1T-ZrS2 by DFT (r2SCAN) (remark: the highest of several in any direction) → zone-centre longitudinal optic mode frequency 347 cm^-1
cubic Hf3N4 by DFT-PBE → C33 380 GPa, C44 106 GPa, C66 106 GPa
TeCl4 (C2/c) by r2SCAN+rVV10 → unit-cell parameter a 16.757 Å, lattice parameter b 10.417 Å, lattice constant c 14.973 Å, β 116.80 deg
Ta4Ba5O15 (P-3m1) by B3LYP → high-frequency dielectric constant ε∞ 4.12
monoclinic Ti2La2O7 by DFT (LDA) → static dielectric constant 53.7 [expt.: static permittivity = 50 (ceramic)]
AlB2-type NbB2 (P6/mmm) by HSEsol → formation energy -0.84 eV atom⁻¹ [expt.: formation enthalpy = -251.2 kJ/mol (298 K)]
spinel Ti2LiO4 (Fd-3m) by vdW-DF-cx → formation energy -2.98 eV atom⁻¹
HgCr2S4 (Fd-3m) by DFT-PBE (remark: without LO-TO splitting) → top zone-centre optical mode 360 cm^-1
wulfenite (MoPbO4) (I41/a) by optB88-vdW → unit-cell parameter a 5.474 Å, lattice constant c 12.160 Å [expt.: a = 5.412, c = 12.103 Å (wulfenite)]
CsDyCdSe3 (Cmcm) by BLYP (remark: 4f levels left out) → computed bandgap energy 1.94 eV [expt.: band gap = 2.57 eV (single crystal, (010) face)]
kagome FeGe by DFT (r2SCAN) → unit-cell parameter a 4.993 Å, lattice constant c 4.088 Å [expt.: a = 4.997 Å (hexagonal)]
RhGd (Pm-3m) by DFT-PBEsol → formation energy -0.74 eV atom⁻¹ [expt.: formation enthalpy = -140 kJ/mol (298 K, high temperature calorimetry)]
α-BeO by PET-OMAD, harmonic, on a structure that the potential relaxed and DFT didn't (remark: without LO-TO splitting) → top zone-centre optical mode 863 cm^-1 [expt.: highest zone-centre phonon = 1097 cm⁻¹ (bromellite, Raman)]
rutile-type MgH2 by optB88-vdW → formation energy -0.31 eV atom⁻¹ [expt.: formation enthalpy = -75.3 kJ/mol, or -0.26 eV/atom (298.15 K)]
chalcopyrite-type ZnGeP2 by B3LYP (remark: the highest of several in any direction) → zone-centre longitudinal optic mode frequency 389 cm^-1
livingstonite (HgSb4S8) by hybrid DFT (HSE06) → unit-cell parameter a 22.283 Å, lattice parameter b 4.158 Å, lattice constant c 30.382 Å, β 103.35 deg
cotunnite (PbCl2) (Pnma) by PBE+D3 → unit-cell parameter a 7.601 Å, lattice parameter b 4.541 Å, lattice constant c 9.115 Å [expt.: a = 7.605 Å (compiled crystal data, on the paper's own axes)]
Bi2Sr2O5 (Pnma) by DFT-PBE → formation energy -1.96 eV atom⁻¹
CuInTe2 (I-42d) by PBE+D3 → G (polycrystalline average) 19.6 GPa, isotropic Young's modulus 51.9 GPa, isotropic Poisson ratio ν 0.325, C11 65.3 GPa, C12 41.9 GPa, C13 41.1 GPa [expt.: Young's modulus = 64 GPa (chalcopyrite, ultrasound), Poisson's ratio = 0.313]
orthoferrite YbFeO3 (Pnma) by DFT-PBE → formation energy -2.14 eV atom⁻¹
MgBaF4 (Cmc21) by r2SCANh → static dielectric constant 10.4 [expt.: MgBaF4 (Cmc21): static permittivity = 10 (film)]
Cr2ZnSe4 (Fd-3m) by DFT (LDA) → formation energy -0.47 eV atom⁻¹
Fe2MgO4 (Imma) by rev-vdW-DF2 → mean atomic volume 10.4 Å3/atom [expt.: Fe2MgO4 (P4122): volume = 9.98 Å³/atom (diffraction)]
BiSbTeSe2 (R3m), on the r2SCAN+rVV10 structure by DFT (r2SCAN) (remark: of the electrons alone, at long wavelengths) → refractive index n 4.59, birefringence magnitude 1.13
zircon VDyO4 by B3LYP (remark: 4f levels left out) → computed bandgap energy 4.78 eV [expt.: optical gap = 3.72 eV (roughly, at an unstated temperature, by diffuse reflectance, on a polycrystal)]
SnCs2I6 (Fm-3m) by r2SCAN+D4 (remark: the highest of several) → zone-centre longitudinal optic mode frequency 175 cm^-1
rock-salt RbI (Fm-3m), on the r2SCAN+rVV10 structure by r2SCAN+rVV10 with independent particles and r2SCAN+rVV10's gap, at 589 nm → refractive index n 1.77, birefringence magnitude 0.000 [expt.: refractive index = 1.6474 (cubic, at 589 nm, 298 K)]
V5Ge3 (I4/mcm) by vdW-DF2 → spin moment of vanadium 0.00 Bohr magnetons
CdI2-type TiCl2 by SCAN → mean atomic volume 22.9 Å3/atom
ZnWO4 (P2/c) by AM05 → mean atomic volume 11.0 Å3/atom [expt.: volume = 11.07 Å³/atom (293 K, diffraction)]
ZrGeO4 (I41/a) by DFT (LDA) → unit-cell parameter a 4.830 Å, lattice constant c 10.427 Å [expt.: a = 4.87, c = 10.57 Å (scheelite type)]
Nd4InSbS9 (P43212) by SCAN → mean atomic volume 24.1 Å3/atom [expt.: volume = 23.53 Å³/atom (293 K, diffraction)]